DFT results

We ran PET-OMat-S (machine-learned potential) on Ti4NiP [P4/mcc] (remark: without LO-TO splitting) and found that its highest zone-center phonon frequency is 372 cm⁻¹.

When LuO8ScTa2 [P2, #3] is calculated with PBE, the hole mass (harmonic mean over directions) is 2.319 m_e.

When rock salt zinc oxide [Fm-3m, #225] (+4.5% [110]/[001] shear strain) is calculated with GW (G0W0@PBE), the theoretical smallest direct gap is 2.758 eV. When unstrained ZnO (P63mc) is measured, the band gap is 3.37 eV (powder, 10 K, photoluminescence).

We ran r²SCAN on La3NiO8Sn [Cmcm, #63] and found that its largest spin moment on one atom is 0.900 μB.

We ran GLLB-SC on tetragonal PbTiO3 [P4mm] (+3% uniaxial strain along [001], other dimensions held) and found that its theoretical band gap is 3.20 eV.

When HfMoO5 [C2] is calculated with PBEsol, the volume is 12.1 Å³ per atom.

When B2Co3Ni [Fmm2, #42] (+0.75% [010] uniaxial strain) is calculated with PET-OMat-S (machine-learned potential), the volume is 8.7 Å³ per atom.

When NiPdIn2 [C2/m] is calculated with LDA, the theoretical band gap is 0.00 eV.

We ran PBE on Sb4Sn3 [P6_3/m, #176] and found that its density is 4.997 g/cm³, its mean distance to the nearest neighbour is 2.913 Å, its lattice constant a is 11.81 Å, its lattice constant c is 4.639 Å and its mean distance from the Sb site to its 3 nearest neighbours is 2.930 Å.

When calcium copper oxychloride [I4/mmm, #139] ((001) plane strained biaxially by +2%, remaining dimensions unchanged) is calculated with LDA (remark: doubtful), the mean in-plane stress, positive in tension is 5.145 GPa.

When In2O3 [P3121] (-0.5% biaxial strain in the (11-20) plane) is calculated with PBE0@PBE, the theoretical band gap is 2.19 eV. In experiments on unstrained In2O3 (Ia-3), the band gap is 2.8 eV (indirect).

When 1T-PtSe2 [P-3m1] is calculated with LDA, the lowest optical phonon at the zone centre (negative if imaginary) is 163.4 cm⁻¹.

When Mo3VS4Se4 [P3m1] is calculated with r2SCAN+rVV10, the net magnetic moment is 0.08 μB per atom.

When nickel [Fm-3m, #225] (collinear AFM, moments changing sign from one (001) plane to the next) is calculated with LDA, the net magnetic moment is 0.00 μB per atom. Measurements on Ni (Fm-3m) find a saturation moment per atom of 0.604 μB (extrapolated to 0 K).

We ran PBE on Cd3S4Zn [Pm, #6] (biaxially strained by -0.5% in the (001) plane) and found that its hole mass (harmonic mean over directions) is 0.334 m_e.

We ran HSE03 on O7Pb3Zr2 [I4/mmm, #139] and found that its theoretical band gap is 2.87 eV.